Crystal & Symmetry & System & Method & Remark & Result & lab value \\
\hline
Al2BP3 & I-4m2 & neutral missing B atom (VB), 30 atoms per supercell, pure elements as reference & PBE+D3(BJ) & doubtful: it includes the strain energy of another functional's geometry & formation energy 2.41 eV & - \\
NbMoN2 & P-6m2 & neutral missing N atom (VN), 36 atoms per supercell & DFT (PBE) & - & mean radial shift ⟨Δr⟩ of the defect's first neighbours (negative if inward) -0.044 angstrom; maximum displacement of a host atom from its unrelaxed position 0.086 angstrom & - \\
RuCuAl4 & R-3m & - & LAK & - & average DOS within approximately ±0.4 eV of the Fermi level 0.363 states/eV per atom & - \\
Li2CaSiO4 & I-42m & (100) slab, 7.6 Å slab & DFT (r2SCAN) & - & conduction band minimum below the vacuum level 3.02 eV & - \\
CaLiAs & P-62m & (10-10) slab, 6.2 Å slab & HSE06@PBE & - & calculated bandgap energy 1.06 eV & - \\
rock-salt RbF & Fm-3m & Cs substituting for Rb, 1 in 16 & DFT (PBE) & - & ΔE_sub 0.10 eV & - \\
zinc blende ZnS & F-43m & (110) slab, 3.8 Å slab & DFT (PBE) & doubtful: it includes the strain energy of another functional's geometry & surface energy per unit area 0.31 J/m^2 & - \\
GeCo & Pm-3m & (110) slab, 8.3 Å slab & DFT (PBE) & - & surface energy per unit area 0.63 J/m^2 & - \\
alpha-MoO3 & Pnma & sheet, 2 layers & optB88-vdW & - & conduction band minimum below the vacuum level 7.02 eV & MoO3 (Pnma): electron affinity 6.4 eV \\
PtPdGeSi & Pmc21 & (010) slab, 6.2 Å slab & DFT (PBE) & - & ⟨d_NN⟩ 2.396 angstrom; separation of the film's two opposite outermost atomic planes 4.793 angstrom; minimum distance between any two atoms 2.327 angstrom & - \\
Al5P3As2 & R3m & - & hybrid DFT (HSE06) & - & calculated smallest valence-to-conduction band gap at the same k-point 3.054 eV & - \\
Na3Ag2Cl5 & Immm & - & PET-OMat-S (machine-learned potential) & - & incompressibility 30 GPa & - \\
MnP & Pnma & - & WC & - & average DOS within approximately ±0.2 eV of the Fermi level 0.587 states/eV per atom; electron spin polarization in an energy window around E_F -31.86 %; largest local spin magnetic moment μ_spin 1.302 Bohr magnetons & ordered moment 1.3 μB (for Mn) \\
2H beta-GaSe & - & 2D sheet, N = 2 layers & PBEsol+D3(BJ) & - & conduction band minimum below the vacuum level 3.83 eV & GaSe (phase not stated): electron affinity 3.35 eV \\
In3GaSe3S & P3m1 & I substituting for Se (site 1 of 3), 1 in 12 & hybrid DFT (HSE06) & - & calculated widest gap in the density of states around E_F 1.159 eV; calculated energy gap between occupied and unoccupied states 0.000 eV & - \\
NaNO2 & Imm2 & (010) slab, 11.0 Å slab & DFT (r2SCAN) & doubtful: it includes the strain energy of another functional's geometry & surface energy per unit area 0.40 J/m^2 & - \\
orthorhombic CoP & - & Cu atom occupying a Co lattice site (CuCo), 1 in every 16 substituted & LAK & doubtful: it includes the strain energy of another functional's geometry & ΔE_sub 1.48 eV & - \\
PdTeSe & P3m1 & S atom occupying a Se lattice site (SSe), 1 in every 9 substituted & DFT (LDA) & - & average DOS within approximately ±0.4 eV of the Fermi level 0.405 states/eV per atom & - \\
MnB2 & P6/mmm & (11-20) slab, 4.5 Å slab & SevenNet-0 (machine-learned potential) & not the ground state & surface energy per unit area 2.10 J/m^2 & - \\
elpasolite Cs2LiYCl6 & Fm-3m & Rb substituting for Cs, 1 in 8 & PBEsol+SOC & doubtful: it includes the strain energy of another functional's geometry & ΔE_sub 0.22 eV & - \\
Mg3SSe2 & P-3m1 & - & DFT (r2SCAN) & - & a 3.800 angstrom; cell parameter along the c axis 9.310 angstrom & - \\
Bi2Sb4Se3Te6 & C2/m & - & PET-OMat-S+D3(BJ) (machine-learned potential) & - & volume 30.7 Å³/atom & - \\
pseudobrookite MgTi2O5 & - & (001) slab, 5.1 Å slab & DFT (PBE) & - & ⟨d_NN⟩ 1.825 angstrom; separation of the film's two opposite outermost atomic planes 4.138 angstrom; minimum distance between any two atoms 1.689 angstrom & - \\
Pb2TeS & R-3m & (11-20) slab, 10.9 Å slab & hybrid DFT (HSE06) & - & calculated smallest valence-to-conduction band gap at the same k-point 0.780 eV & - \\
HP3-SiS2 & - & neutral missing S atom (VS), 30 atoms per supercell & PBE+D3 & - & calculated widest gap in the density of states around E_F 2.759 eV; calculated energy gap between occupied and unoccupied states 2.759 eV & - \\
Ti2Ta2NbVC6 & Amm2 & - & DFT (r2SCAN) & - & average DOS within approximately ±0.4 eV of the Fermi level 0.379 states/eV per atom & - \\
C49 TiSi2 & - & - & MACE-MPA-0 (machine-learned potential) & - & volume 14.3 Å³/atom & TiSi2 (Fddd): volume 14.14 Å³/atom (diffraction) \\
SnGeSe2 & Pmc21 & 2D sheet, N = 3 layers & rev-vdW-DF2 & - & cleavage energy E_cl 0.52 J/m^2 & - \\
Ir3Ni2 & C2/m & (100) slab, 11.3 Å slab & DFT (LDA) & - & E_vac − E_F 5.48 eV & - \\
cubic Laves phase TiCo2 & - & Ni atom occupying a Co lattice site (NiCo), 1 in every 16 substituted & DFT (LDA) & - & average DOS within approximately ±0.4 eV of the Fermi level 1.392 states/eV per atom & - \\
CoNi2S4 & Fddd & Bi atom occupying a Co lattice site (BiCo), 1 in every 4 substituted & DFT (PBEsol) & - & ΔE_sub 2.82 eV & - \\
WMoO6 & Amm2 & sheet, 1 layer & DFT (PBE) & doubtful & E_vac − E_VBM 8.06 eV & - \\